Simulation summary

| crystal | symmetry | case | functional | remark | result | lab value |
|---|---|---|---|---|---|---|
| CdMg₂S₄Sn | C2/m | - | B3LYP | - | computed minimum direct energy gap 3.046 eV | - |
| Au | R-3m | - | WC | - | computed bandgap 0.00 eV | Au (Fm-3m): band gap = 0 eV (a metal, no gap) |
| C₂N₄Si | Pn-3m | +3.6% biaxial strain in the (111) plane | r2SCAN meta-GGA | doubtful: two programs disagree under PBEsol | elastic strain energy 1.736 meV per atom | - |
| TaGaO2 | R-3m | - | MACE-MPA-0 (machine-learned potential) | - | C44 34.14 GPa; Poisson's ratio from the Hill-averaged bulk and shear moduli 0.276; aggregate compressional wave velocity VP 3.949 km/s; transverse acoustic velocity vT in polycrystalline form 2.199 km/s; Debye temperature from elastic constants 302.2 K | - |
| rutile CrO₂ | - | - | BEEF-vdW | not the ground state | density of states within about 0.2 eV of the Fermi energy 0.606 states/eV per atom; largest single-site spin moment (m_max) 1.868 Bohr magnetons | - |
| SeZn | P6₃/mmc | - | OFR2 | - | density of states within about 0.2 eV of the Fermi energy 0.132 states/eV per atom | - |
| C₆H₂B₂Cl₂Se₄ | P-1 | -3% biaxial strain in the (001) plane | rVV10 | - | average volume per atom 18.3 Å³ per atom | - |
| ZrTaGa4 | P6/mmm | on the lattice of ZrScGa4 | HSE06 hybrid DFT | - | computed bandgap 0.00 eV | - |